crystal  symmetry  case  theory  mean atomic volume [Å³/atom]  experiment
Li8Se6Si  I-4, tetragonal  -  HSEsol  18.8  -
As2Cs4MnS8  P-1, triclinic  -  HSE  33.3  volume 32.19 Å³/atom (293 K, diffraction)
Ag3PtSbTe4  P-3m1, trigonal  -  r²SCAN+rVV10  25.3  -
CoSe2  R-3m, rhombohedral  -  r²SCAN+rVV10  19.1  CoSe2 (Pa-3): volume 16.76 Å³/atom (diffraction)
Ga2N3Sc  R3m, rhombohedral  no spin  r²SCAN  11.6  -
Mo2O4Sr  P-1, triclinic  -  r²SCAN  12.9  -
Hf3O5  P63/mmc  -  r²SCAN  12.1  -
AcGe3V  P63/mmc, hexagonal  -  GGA-PBEsol  19.7  -
Mo3Sn2Ti  Pmm2, orthorhombic  -  r²SCAN  21.5  -
AsFO4V  Pmmn, orthorhombic  -  r²SCAN+U+rVV10  13.3  -
Cu2O4Zn3  Pca21, orthorhombic  -  r²SCAN  11.9  -
In7Si2  P-3m1  -  r²SCAN  25.8  -